Calculated properties

1. BaCo2As2 (Fmmm): DFT-LDA calculated band gap 0.0 eV [observed: BaCo2As2 (I4/mmm): band gap 0 eV (a metal, no gap)]
2. cadmium cyanamide (R-3m, no. 166), +0.75% uniaxial strain along [11-20]: BLYP calculated band gap 2.1 eV